DFT results

| crystal | space group | system | functional | remark | result | experiment |
|---|---|---|---|---|---|---|
| GaSe2 | P1 | uniaxial [100] strain of +2.4% | SCAN | - | calculated band gap 0.93 eV | - |
| NdBi2O4Cl | P4/mmm | - | BEEF-vdW | - | largest spin moment on one atom 2.859 μB | - |
| TiMoCo8Al2 | P3m1 | - | SevenNet-l3i5 (machine-learned potential) | - | lowest optical phonon at the zone centre (negative if imaginary) -43.20 cm⁻¹ | - |
| Pt8Ag | I4/mmm | same cell size and shape as Fe8Ag | r2SCAN meta-GGA | - | calculated band gap 0.00 eV | - |
| Hf2ZrNi4Sb4 | I-42m | - | PBEsol+DMFT | - | calculated band gap 0.60 eV | - |
| HfNi2Si2 | I4/mmm | uniaxial [110] strain of +0.5% | SG4 | - | volume 13.3 Å³ per atom | - |
| Sn2TiPbO6 | P4mm | - | GW (G₀W₀@r2SCAN) | - | calculated band gap 1.86 eV | - |
| LuNbCo4 | F-43m | - | MACE-MPA-0 (machine-learned potential) | - | energy of formation -0.17 eV per atom | - |
| Cd3MgSSe3 | P3m1 | - | r2SCAN meta-GGA | without LO-TO splitting | top optical phonon 304 cm⁻¹ | - |
| Ca2Mg5Si3 | P4mm | on the lattice of Sr2Mg5Si3 | WC | - | density of states within about 0.2 eV of the Fermi level 0.285 states/eV per atom | - |
| ZrNbW4Cr2N4 | I4mm | - | PET-MAD-S 1.6 (machine-learned potential) | - | volume 11.8 Å³ per atom | - |
| SbGaSe2Te | R3m | - | rev-vdW-DF2 | - | volume 26.0 Å³ per atom | - |
| InSiGe2C3N | Pm | - | optB86b-vdW | - | hole mass (harmonic mean over directions) 0.522 m_e | - |
| chalcopyrite ZnGeAs2 | I-42d | +1% biaxial strain in the (100) plane | SevenNet-0 (machine-learned potential) | - | volume 23.7 Å³ per atom | unstrained ZnGeAs2 (I-42d): volume 22.40 Å³/atom (diffraction) |
| CrFe2Ni9 | P4/mmm | - | r2SCAN meta-GGA | - | net moment 1.24 μB per atom | - |
| HgSiSe | P3m1 | pressurized to 1 GPa | MS2 | - | calculated band gap 0.00 eV | - |
| TaW7 | C2/m | uniaxial [100] strain of -1.6% | EAM (force field) | - | volume 16.0 Å³ per atom | - |
| Rb4NiO4 | C2/m | - | r2SCAN meta-GGA | - | net moment 0.22 μB per atom | - |
| AuCo2Sn2 | Pmma | - | GGA-PBEsol | - | density of states within about 0.2 eV of the Fermi level 0.661 states/eV per atom; spin polarisation near the Fermi level -16.50 %; largest spin moment on one atom 0.398 μB | - |
| Nb2MnFeIr2Al2 | P-4m2 | - | GGA-PBEsol | - | volume 13.9 Å³ per atom | - |
| HfAlNbN3 | P-3m1 | P-3m1-type order, 0% pairs of dissimilar atoms | HSE06 hybrid DFT | - | density of states within about 0.4 eV of the Fermi level 0.230 states/eV per atom | - |
| CaSF6 | C2/m | - | HSE06+BSE | - | median energy of the optical transitions 8.487 eV | - |
| La2Co3RuGe4 | P-4m2 | - | r2SCAN meta-GGA | - | density of states within about 0.2 eV of the Fermi level 0.571 states/eV per atom; spin polarisation near the Fermi level 13.35 %; shear modulus (Hill average) 65.01 GPa; Young's modulus (Hill average) 163.8 GPa; elastic constant C11 214.9 GPa; elastic constant C12 72.37 GPa | - |
| Ir4Pt6Ni2CuAu3 | P1 | at 3 GPa | GGA-PBEsol | - | volume 14.3 Å³ per atom | - |